When Ta₃Ti₂C₃Si₂ (R3m, No. 160) is calculated with DFT (PBE), the density of states within about 0.2 eV of the Fermi energy is 0.570 states/eV per atom.

We ran SCAN on Mg4ZnS2Te3 (R3m) (remark: doubtful) and found that its electron effective mass m* is 0.20 m₀.

We ran DFT (PBE) on B1 LaSe and found that its bulk modulus K is 69 GPa. In experiments on it, the bulk modulus is 74 GPa (powder, synchrotron X-ray diffraction in a diamond anvil cell).

We ran DFT (PBEsol) on YNbO₄ (P4̄m2, No. 115) and found that its mass density is 6.041 g/cm³, its mean distance to the closest neighbouring atom is 2.088 Å, its length of lattice vector a is 3.555 Å, its c-axis lattice parameter is 5.346 Å and its average Y-site bond length (8 nearest neighbors) is 2.322 Å. In experiments on YNbO4 (β-fergusonite, C2/c), the density is 5.57 g/cm³ (calculated from cell).

When In₂GaAlO₆ (Cm, No. 8) (-2.4% uniaxial strain along [100]) is calculated with DFT (PBE), the theoretical smallest valence-to-conduction band gap at the same k-point is 1.366 eV.

We ran PW91 on Al₅P₂As₂Sb (I4̄m2, No. 119) (remark: doubtful) and found that its harmonic mean of the directional hole effective masses is 0.414 m₀.

When In3P2As (Imm2) is calculated with GFN1-xTB (tight binding), the volume is 27.0 A^3/atom.

When Ba₅MoV₄O₁₅ (Cmmm, No. 65) is calculated with PBE+U, the length of lattice vector a is 5.732 Å, the unit cell dimension b is 28.60 Å and the c-axis lattice parameter is 4.006 Å.

When an atomically thin sheet of SnO (-0.8% biaxial strain in its plane) is calculated with HSE06@PBE, the VBM depth below vacuum is 6.00 eV.

When Ta₃VS₁₀ (Pmm2, No. 25) (at 2 GPa) is calculated with optB88-vdW, the volume is 21.6 A^3/atom.

We ran DFT (PBE) on NbWMo₂ (Cmm2, No. 35) (+3% uniaxial strain along [100], other dimensions held) and found that its mean distance to the closest neighbouring atom is 2.762 Å, its minimum first-shell distance around Nb is 2.798 Å and its longest Nb–neighbour distance in the first coordination sphere is 3.288 Å.

We ran PET-OMAD-S (machine-learned potential) on Ba2ZrS4 (I4/mmm) (-1% biaxial strain in the (001) plane) and found that its energy difference ΔE with respect to the unstrained lattice is 2.319 meV per atom and its half-trace of the in-plane stress tensor (compression negative) is -1.406 GPa.

We ran PBE+U on CoNiO3 (R-3) (-4.5% biaxial strain in the (0001) plane) and found that its net spin moment is 0.60 Bohr magnetons per atom.

We ran PET-OMat-S+D3(BJ) (machine-learned potential) on Hf₃ZrS₈ (C2/m, No. 12) (+3% biaxial strain in the (100) plane) and found that its volume is 22.6 A^3/atom.

When GaAl3Sb4 (R3m) (-1.5% biaxial strain in the (0001) plane) is calculated with DFT (PBE), the volume is 29.5 A^3/atom.

When Mg₂CdZnO₄ (P4/mmm, No. 123) is calculated with HSE06 hybrid DFT, the theoretical band-gap energy is 1.81 eV.